Simulation summary

With DFT-r2SCAN, we obtain for B1 CZr an a-axis lattice constant of 4.713 Å. Experiment gives it a = 4.693 Å (fcc).

With DFT-PBE, we obtain for a (010) slab of GeSiTi in Imm2, No. 44 (3.5 Å thin film) a mean nearest-neighbor separation of 2.571 Å, a film thickness t from the outermost nuclear positions of 2.338 Å and a separation of the closest pair of atoms of 2.551 Å.

Calculations on BGaSb₂ in P3m1, No. 156 with DFT-PBEsol yield an a-axis lattice constant of 3.966 Å and a c-axis lattice parameter of 13.36 Å.

With DFT-PBE, we obtain for a sheet of GaS an ionisation energy of 6.27 eV.

With PBE+D3(BJ), we obtain for a freestanding sheet of ordered W₀.₅Mo₀.₅Se₂ in Pm, No. 6 (thickness of 4 layers) a mean nearest-neighbor separation of 2.532 Å, a thickness excluding van der Waals radii of 22.52 Å and a mean layer spacing of 6.386 Å.

Calculations on a freestanding sheet of γ-Cl₂Zn (1L) with PBE+D3 yield a computed Eg^dir of 4.327 eV.

With DFT-PBEsol, we obtain for a (0001) slab of hcp Sc in P6₃/mmc, No. 194 (7.6 Å thin film) a mean nearest-neighbor separation of 3.105 Å, a film thickness t from the outermost nuclear positions of 4.923 Å and a separation of the closest pair of atoms of 3.105 Å.

With DFT-PBEsol, we obtain for a (110) slab of V in Im-3m, No. 229 (6.4 Å thin film) a WF of 4.91 eV. Measurements on V (Im-3m) find a work function of 4.3 eV.

With DFT-PBE, we obtain for B1 InN an a-axis lattice constant of 4.708 Å.

Calculations on a freestanding sheet of CdNiTe₄Ti in R3m, No. 160 (1L) with rev-vdW-DF2 yield a computed energy gap of 0.00 eV.

Calculations on a neutral Se-on-S antisite defect (Se_S) in ordered PbS₀.₅Se₀.₅ in Pmm2, No. 25 (simulation box of 32 atoms) with HSE06@PBE yield a computed widest DOS gap near the Fermi level EF of 0.520 eV and a computed highest occupied to lowest unoccupied eigenvalue gap of 0.520 eV. In the lab, undoped PbS0.5Se0.5 (alloy, Fm-3m) shows a band gap of 0.33 eV (300 K).

With DFT-PBEsol, we obtain for a (11-20) slab of CCrNTi in R3m, No. 160 (4.4 Å thin film) (remark: not the ground state) a magnetization M of 0.10 μB per atom.

With DFT-PBE, we obtain for the (010) surface of Ga3AlAs4 in Cm (4.1 Å film) a conduction band minimum below the vacuum level of 3.69 eV.

With DFT-r2SCAN, we obtain for Nb at the Ti position (Nb_Ti) in LaLiO₆Ti₂ in Pmm2, No. 25 (substituted fraction x = 1/8) an a-axis lattice constant of 3.913 Å, a length of lattice vector b of 7.815 Å, a c-axis lattice parameter of 3.903 Å, a mean dopant-site bond length (CN = 6) of 1.977 Å and a ΔV/V (per-atom volumes) of 0.734 %.

With revPBE, we obtain for Br₉Cs₂RbSn₃ in P-3m1, No. 164 (remark: doubtful: it includes the strain energy of another functional's geometry) an E_form of -1.25 eV per atom.

With DFT-PBE, we obtain for In at the Al position (In_Al) (site 2 of 3) in Al₃Zr in C2/m, No. 12 (substituted fraction x = 1/24) a density of states within about 0.4 eV of the Fermi energy of 0.264 states/eV per atom.

Calculations on a (100) slab of HgMn₂S₃ in Imm2, No. 44 (8.1 Å thin film) with revPBE yield a magnetization M of 1.67 μB per atom.

With DFT-PBEsol, we obtain for As at the Se position (As_Se) (site 2 of 3) in HgSSeZn in P3m1, No. 156 (substituted fraction x = 1/9) an a-axis lattice constant of 4.030 Å, a c-axis lattice parameter of 20.28 Å, a mean dopant-site bond length (CN = 4) of 2.400 Å and a ΔV/V (per-atom volumes) of -0.276 %.

Calculations on AlGaIn₃P₅ in R3m, No. 160 with DFT-r2SCAN yield an electron band mass of 0.13 m_e.

Calculations on BiGa₅Sb₄ in R3m, No. 160 with SevenNet-l3i5 (machine-learned potential) yield an elastic stiffness constant C44 of 14.78 GPa, a Voigt-Reuss-Hill Poisson ratio ν_VRH of 0.228, a polycrystalline longitudinal sound velocity of 2.812 km s⁻¹, a vt (polycrystal) of 1.669 km s⁻¹ and a Debye temperature ΘD from the average sound velocity of 176.4 K.

Calculations on the (100) surface of Li3AlGa2O6 in C2/m (8.4 Å film) with DFT-PBEsol yield a surface energy σ of 2.21 J m⁻².

With DFT-PBE, we obtain for CoLuMnSi₂ in I-4m2, No. 119 an a-axis lattice constant of 3.862 Å and a c-axis lattice parameter of 9.893 Å.

With PBEsol+U, we obtain for H₆PrY in P4/mmm, No. 123 a max. atomic spin moment ms of 2.090 μB.

With DFT-PBEsol, we obtain for Cl at the Se position (Cl_Se) (4-fold site) in K₃SbSe₄ in R3c, No. 161 (substituted fraction x = 1/16) an a-axis lattice constant of 10.57 Å, a c-axis lattice parameter of 15.48 Å, a mean dopant–nearest-neighbour distance of 3.162 Å and a ΔV/V (per-atom volumes) of -0.868 %.

With DFT-PBEsol, we obtain for CaS₄Ti₂ in P2/m, No. 10 a density of states within about 0.4 eV of the Fermi energy of 0.545 states/eV per atom.

Calculations on the (100) surface of HfZrAl6 in I4mm (9.9 Å film) with DFT-PBEsol yield a density of states within about 0.2 eV of the Fermi energy of 0.422 states/eV per atom.

Calculations on a sheet of tetradymite-type Sb2SeTe2 in R-3m (2 layers) with HSE03 yield an ionisation energy of 4.88 eV.

Calculations on HfNW in P31m, No. 157 with DFT-r2SCAN yield a density of states within about 0.4 eV of the Fermi energy of 0.299 states/eV per atom.

Calculations on ILaO in P4/nmm, No. 129 with r2SCAN+D3(BJ) yield a V/N of 26.4 Å³/atom. As measured, it has a volume of 26.12 Å³/atom (diffraction).

Calculations on Au₃Cu₃Ni₂ in P2/m, No. 10 with DFT-r2SCAN yield an E_form of 0.04 eV per atom.

Calculations on a (10-10) slab of hcp Ni (17.2 Å thin film) with EAM (force field) yield a surface energy σ of 1.84 J m⁻². Experimentally, Ni (Fm-3m) has a mean surface energy of 2.28 J/m².

With DFT (LDA), we obtain for a (001) slab of GeN₂OSi in P2₁, No. 4 (9.6 Å thin film) an ionisation energy of 6.82 eV.